Simulation summary

Within DFT (r2SCAN), S-site P (site 2 of 5) in Zn3Hg2S5 [Cm] (1 out of 15) is found to have an energy of substitution of 2.44 eV.
Within SevenNet-0 (machine-learned potential), TiZrSrBaO6 [Pmm2] is found to have a V/N of 13.9 Å³ per atom.
Al2Ga3InN6 [Cm] was studied in HSE06@PBE, where its theoretical widest gap in the density of states around E_F equals 3.047 eV and its theoretical E_gap (HOMO-LUMO) equals 3.047 eV.
Within DFT (PBE), a (110) slab of WZrTe8 [P422] (t_film = 9.1 Å) is found to have a density of states within about 0.2 eV of the Fermi energy of 0.431 states/eV per atom.
lanthanum copper oxysulfide [P4/nmm] was studied in DFT (r2SCAN), where its cell parameter a equals 3.976 Å, its c-axis length equals 8.529 Å, its volumetric mass density equals 6.170 g/cm³, its avg. NN distance r_NN equals 2.381 Å and its shortest interatomic distance equals 2.357 Å. In experiments on it, a = 3.996, c = 8.517 Å (powder, X-ray diffraction) and the density is 6.14 g/cm³ (measured density).
Within hybrid DFT (HSE06), 2H beta-gallium monoselenide is found to have a theoretical bandgap of 1.71 eV. When it is measured, the band gap is 2.09 eV (hexagonal).
A free-standing 2D crystal of ReMoS2Te2 [Cm] (2-layer) was studied in DFT (PBE), where its theoretical bandgap equals 0.00 eV.
Within PET-MAD-S 1.6+D3(BJ) (machine-learned potential), a free-standing 2D crystal of PtSnS2Se2 [C2/m] (1L) is found to have a heat of formation of -0.40 eV/atom.
GaIn4Sb3As2 [Cm] was studied in HSE03 (remark: doubtful: it includes the strain energy of another functional's geometry), where its ΔE_mix vs. Imm2 In4GaSb5 and Imm2 In4GaAs5 equals 11.77 meV/atom.
Within PBE+D3(BJ), Se-site Sb (next to 1 Nb and 2 W) in WNbSe4 [Pmma] (1 out of 16) is found to have a cell parameter a of 12.73 Å, a unit-cell parameter b of 3.341 Å, a c-axis length of 5.786 Å, a ⟨d⟩ from the doped site to its 3 NNs of 2.816 Å and a change in average atomic volume of 0.335 %.
A (110) slab of Hf2CN [P4/mmm] (t_film = 6.8 Å) was studied in rev-vdW-DF2, where its density of states within about 0.2 eV of the Fermi energy equals 0.260 states/eV per atom.
A (10-10) slab of Sn3SeTe2 [P-3m1] (t_film = 11.3 Å) was studied in DFT (r2SCAN) (remark: doubtful: it includes the strain energy of another functional's geometry), where its surface formation energy equals 0.28 J m-2.
C-site N in Hf2CSn MAX phase (1 out of 8) was studied in DFT (PBE) (remark: doubtful), where its density of states within about 0.4 eV of the Fermi energy equals 0.320 states/eV per atom.
A (0001) slab of hcp technetium [P6_3/mmc] (t_film = 17.6 Å) was studied in revPBE, where its E_vac − E_F equals 4.64 eV. In experiments on Tc (P63/mmc), the work function is 4.58 eV (polycrystal).
indium metal [I4/mmm] was studied in DFT (PBE), where its volumetric mass density equals 6.938 g/cm³ and its avg. NN distance r_NN equals 3.360 Å. In the lab, In (I4/mmm) shows a density of 7.31 g/cm³ (face-centred tetragonal, 293 K).
MoCrB4 [Immm] was studied in DFT (PBEsol), where its volumetric mass density equals 6.494 g/cm³, its avg. NN distance r_NN equals 1.927 Å, its cell parameter a equals 3.006 Å, its unit-cell parameter b equals 5.193 Å, its c-axis length equals 6.263 Å and its average distance d_avg from Mo to the 12 nearest atoms equals 2.341 Å.
A sheet of Mo4Se5S3 [Cm] (1 layer) was studied in PBE+D3(BJ), where its m_e* equals 0.66 m₀.
Neutral interstitial H in Ga2NAs [R3m] (28-atom supercell) was studied in DFT (r2SCAN), where its density of states within about 0.4 eV of the Fermi energy equals 0.146 states/eV per atom.
Within DFT (LDA), Pd6ZnHg [P-6m2] is found to have a heat of formation of -0.21 eV/atom.
A (001) slab of palladium ditelluride [Pa-3] (t_film = 6.8 Å) was studied in DFT (PBE), where its surface formation energy equals 0.18 J m-2.
Within DFT (PBE), a (11-20) slab of ilmenite cadmium metastannate [R-3] (t_film = 5.5 Å) (remark: doubtful: it includes the strain energy of another functional's geometry) is found to have a surface formation energy of 0.97 J m-2.
Sc3LiNa2N3Cl3 [Cm] was studied in revPBE (remark: doubtful), where its hole effective mass m_h* harmonically averaged over directions equals 5.438 m₀.
Within DFT (PBEsol), a (11-20) slab of Zn2SSe [R3m] (t_film = 7.8 Å) is found to have an ionization energy of 5.87 eV.
A (010) slab of beta-disilver telluride [P2_1/c] (t_film = 6.6 Å) was studied in DFT (PBEsol), where its electron affinity equals 4.36 eV.